First-principles data

## CdSiN$_{2}$ (R3m, rhombohedral), +1% biaxial strain in the (0001) plane
PBEsol results
strain normal to the (0001) plane: -0.525 %

## HfSnS$_{2}$Te$_{2}$, nanosheet, -1.5% uniaxial strain in its plane, at right angles to a shortest lattice vector
PBE results
theoretical band gap: 0.00 eV

## rock salt scandium nitride, +1% biaxial strain in the (111) plane
PET-MAD-S 1.6 (machine-learned potential) results
remark: without LO-TO splitting
highest zone-center phonon frequency: 349 cm⁻¹
experimental value: ScN (Fm-3m): highest zone-centre phonon 340.7 cm⁻¹ (film, spectroscopic ellipsometry)

## orthorhombic tridymite (silica) (C222$_{1}$, orthorhombic), +1% biaxial strain in the (001) plane
non-SCC DFTB (tight binding) results
remark: without LO-TO splitting
highest zone-center phonon frequency: 1242 cm⁻¹
experimental value: unstrained SiO2 (rutile (stishovite), P42/mnm): highest zone-centre phonon 967 cm⁻¹ (Raman scattering)

## HfZr$_{2}$GeO$_{8}$ (C222, orthorhombic)
MACE-MPA-0+D3(BJ) (machine-learned potential) results
volume: 13.5 Å³ per atom

## MgZn3S2Se2 (P3m1)
PBEsol results
volume: 21.6 Å³ per atom

## LiGe$_{3}$O$_{4}$ (Cmmm, orthorhombic), at 20 GPa
PBE results
lattice constant a: 6.258 Å
lattice constant b: 8.516 Å
lattice constant c: 3.112 Å
density: 5.784 g/cm³
mean distance to the nearest neighbour: 2.096 Å
mean distance from the Ge site to its first shell of neighbours: 2.207 Å

## rock salt aluminum phosphide
r2SCAN results
density of states within about 0.2 eV of the Fermi level: 0.281 states/eV per atom
mean Fermi velocity: 6.437 10⁵ m/s
shear modulus (Hill average): 55.68 GPa
Young's modulus (Hill average): 143.0 GPa
energy relative to the zinc blende structure: 372.5 meV/atom
Poisson's ratio (Hill average): 0.284

## ordered Sc$_{0.5}$In$_{0.5}$N (Cmmm, orthorhombic)
PET-OMat-S (machine-learned potential) results
shear modulus (Hill average): 102.4 GPa
Young's modulus (Hill average): 258.1 GPa
Poisson's ratio (Hill average): 0.260
longitudinal speed of sound in a polycrystal: 7.053 km/s
transverse speed of sound in a polycrystal: 4.019 km/s
elastic Debye temperature: 576.2 K

## AgAlSeS (I2$_{1}$2$_{1}$2$_{1}$, orthorhombic), -3% biaxial strain in the (001) plane
PBEsol results
volume: 21.9 Å³ per atom

## L1₁-ordered PtCu, at 3 GPa
PBEsol results
change in volume: -1.261 %

## rutile-type magnesium fluoride, +1.6% uniaxial strain along [110]
GW (G0W0 from PBE) results
theoretical band gap: 11.05 eV
experimental value: unstrained MgF2 (P42/mnm): band gap 12.0 eV